Computed values

HSE06 run on Cr23C6 (space group Fm-3m) finished: magnetic moment per atom = 0.14 Bohr magnetons per atom
r2SCAN run on CsTi3Bi5 (space group P6/mmm) finished: magnetic moment per atom = 0.00 Bohr magnetons per atom
B3LYP run on nickel orthoborate kotoite (remark: in its own antiferromagnetic order) finished: magnetic moment per atom = 0.00 Bohr magnetons per atom
PBE0 run on lutetium manganite (space group P6_3cm, hexagonal) finished: magnetic moment per atom = 0.27 Bohr magnetons per atom
r²SCAN+D4 run on Mn3Al2Si3O12 (space group Ia-3d) (remark: in its own antiferromagnetic order) finished: magnetic moment per atom = 0.00 Bohr magnetons per atom
B3LYP run on alpha-dicobalt silicide (remark: in its own antiferromagnetic order) finished: magnetic moment per atom = 0.00 Bohr magnetons per atom
PBEsol run on Cr5B3 (space group I4/mcm) finished: magnetic moment per atom = 0.00 Bohr magnetons per atom
r2SCAN run on A15 vanadium-gallium (space group Pm-3n, cubic) (remark: in its own antiferromagnetic order) finished: magnetic moment per atom = 0.00 Bohr magnetons per atom
rVV10 run on La3Se4 (space group I-43d) finished: magnetic moment per atom = 0.00 Bohr magnetons per atom
r²SCAN0 run on L21 Cu2NiSn finished: magnetic moment per atom = 0.00 Bohr magnetons per atom
HSE06+D3 run on BaCoF4 (space group Cmc2_1, orthorhombic) (remark: in its own antiferromagnetic order) finished: magnetic moment per atom = 0.00 Bohr magnetons per atom
PBE0 run on spinel manganese thiochromite finished: magnetic moment per atom = 1.57 Bohr magnetons per atom [measured: saturation moment per atom 0.181 μB (spinel, 4.2 K, at 10 kOe)]
MS2 run on cobalt monoboride (space group Pnma, orthorhombic) (remark: in its own antiferromagnetic order) finished: magnetic moment per atom = 0.00 Bohr magnetons per atom
AM05 run on Fe2(SeO3)3 (space group P63/m) (remark: in its own antiferromagnetic order) finished: magnetic moment per atom = 0.00 Bohr magnetons per atom
RPBE run on hexavanadium tridecaoxide (space group C2/m, monoclinic) (remark: it relaxed far from the starting structure) finished: magnetic moment per atom = 0.21 Bohr magnetons per atom
revPBE run on Heusler-type trimanganese silicide finished: magnetic moment per atom = 0.25 Bohr magnetons per atom
BLYP run on Cs2AgF4 (space group Cmce, orthorhombic) finished: magnetic moment per atom = 0.14 Bohr magnetons per atom [measured: saturation moment per atom 0.1286 μB (saturation magnetization)]
LDA run on Mo2N (space group I41/amd) finished: magnetic moment per atom = 0.00 Bohr magnetons per atom
B3LYP run on Ni31Si12 (space group P321, trigonal) finished: magnetic moment per atom = 0.00 Bohr magnetons per atom
vdW-DF3-opt2 run on A15 niobium stannide (space group Pm-3n, cubic) finished: magnetic moment per atom = 0.00 Bohr magnetons per atom
vdW-DF2 run on Y5Pb3 (space group P6_3/mcm, hexagonal) finished: magnetic moment per atom = 0.00 Bohr magnetons per atom
revPBE+D3 run on FeB-type lanthanum monosilicide (space group Pnma, orthorhombic) finished: magnetic moment per atom = 0.00 Bohr magnetons per atom
rVV10 run on HoMnO3 (space group P63cm) (remark: in its own antiferromagnetic order; 4f moments left out) finished: magnetic moment per atom = 0.00 Bohr magnetons per atom
r2SCAN run on lead hexaferrite (space group P6_3/mmc, hexagonal) finished: magnetic moment per atom = 0.62 Bohr magnetons per atom [measured: saturation moment per atom 0.625 μB (magnetoplumbite)]